SiCl2 (Cmcm) was studied in HSE06, where its computed band gap equals 2.84 eV.

Within r2SCAN, Cu2YCsOI4 (P2/m, No. 10) is found to have a formation energy of -1.49 eV/atom.

Al3Mn2Si (C2, No. 5) (without spin polarization) was studied in r2SCAN, where its K0 equals 172 GPa.

ErNaGeO4 (Pnma, No. 62) was studied in HSE06, where its cell volume per atom equals 13.6 A^3/atom.

Within HSE06, α-Si3N4 (P31c, No. 159) is found to have a computed min. direct gap of 6.21 eV. Measurements on Si3N4 (P31c) find an optical gap of 5.6 eV (powder, diffuse reflectance edge).

a (211)-oriented AlGaCa2O5 surface (Ima2, No. 46) was studied in r2SCAN, where its surface energy γ equals 1.47 J m⁻².

Ti3Nb2PtB8 (Pmmm) was studied in a learned potential, on a structure that the potential relaxed and DFT didn't, where its MLIP-relaxed volume (no DFT relaxation) equals 9.76 A^3/atom, its MLIP formation energy (MLIP-relaxed structure, no DFT relaxation) equals -0.907 eV/atom and its energy relative to competing phases from a machine-learning potential, on a geometry optimized with the potential but not with DFT equals 57 meV atom⁻¹.

Within r2SCAN, Ni18Ca4Sr (R3m, No. 160) is found to have a K0 of 75 GPa.

Within r2SCAN, LiSrCaMg2AlN4 (P21/m) is found to have a formation energy of -1.04 eV/atom.

LaYO4 (Cm, No. 8) was studied in HSE06, where its computed min. direct gap equals 5.59 eV.

Within r2SCAN, the (010) surface of LuPtB3 (Cmcm) is found to have a r2SCAN molecular adsorption energy of H2O of -0.55 eV.

Within r2SCAN, interstitial H in rock-salt VC (Fm-3m) (remark: in a cell of 16 atoms) is found to have an Eb of one added H atom of -1.62 eV and a volume change on inserting one H atom of 3.3 Å3.

Li2Ta3N4 (P63/mmc) was studied in r2SCAN, where its formation energy equals -1.15 eV/atom.

Y4C3 (I-43d, No. 220) was studied in r2SCAN, where its net magnetic moment μ equals 0.00 Bohr magnetons per atom.

Within r2SCAN, a (010)-oriented YLa3Si4O13 surface (P-1, No. 2) (remark: perhaps lowered by a distortion) is found to have a surface energy γ of 0.88 J m⁻².

Within derived from HSE06, and from the study of doping limits (r²SCAN+rVV10, against HSE06's band edges), InPrSrS4 (Pnma, No. 62) is found to have a doping-limit window width of 0.69 eV.